First-principles data

formula, space group, case, method, remark, result, expt.
InAl2AsSb2, P3m1, -, PBE, -, E_f -0.17 eV per atom, -
3R-CuLaO₂(112̄0) surface, -, 3.8 Å film, r2SCAN, -, surface energy 0.73 J/m^2, -
Fe2Co2PtNi, Amm2, "(010) surface, 3.6 Å film", PBEsol, -, net magnetization 1.78 μB per atom, -
Co3Pd2, I4/mmm, -, PBE, -, net magnetization 1.20 μB per atom, -
C₃Si₅, No. 215, -, r2SCAN, -, maximum zone-centre phonon frequency ω_max of the modelled cell 687.2 cm-1, -
In5AlAs4P2, Pmm2, "Zn substituting for In (site 2 of 3), 1 in 10", r2SCAN, -, energy of substitution 0.73 eV, -
Ge₂Sc₂Se₅, No. 164, "ultrathin sheet, 1 layer", LDA, -, calculated E_gap 0.87 eV, -
GeSiTi(010) surface, No. 43, 8.6 Å film, WC, doubtful: it includes the strain energy of another functional's geometry, surface energy 1.90 J/m^2, -
T2-Al₂C₂Mg, No. 164, "neutral Mg antisite on the Al site (Mg_Al), 30-atom cell, from the pure elements", PBEsol, -, defect formation energy 2.10 eV, -
C₇Ge, No. 215, -, PBE, -, mean atomic volume 7.2 Å^3/atom, -
S₃TeZn₄, No. 38, -, Stillinger-Weber (force field), -, bulk elastic modulus 88 GPa, -
O₃SZn₄, No. 215, "N substitutional on O (N_O), 1 in 12", revPBE+D3, -, total spin magnetic moment of the cell 1 μB; maximum local spin moment 0.429 μB, -
AlInSe₄Zn, No. 82, "neutral Cu interstitial defect (Cuᵢ), 35-atom cell, from the pure elements", PBE+D3(BJ), doubtful: it includes the strain energy of another functional's geometry, defect formation energy 0.99 eV, -
Sn2GeTe5Se, -, sheet, PBEsol, -, E_f -0.02 eV per atom, -
O3-potassium chromium disulfide, -, -, LDA, -, maximum local spin moment 3.303 μB, "ordered moment = 3.04 μB (powder, for Cr, neutron diffraction)"
Na2SeO4, Fddd, "(010) surface, 10.4 Å film", MACE-MPA-0+D3(BJ) (machine-learned potential), -, surface energy 0.66 J/m^2, -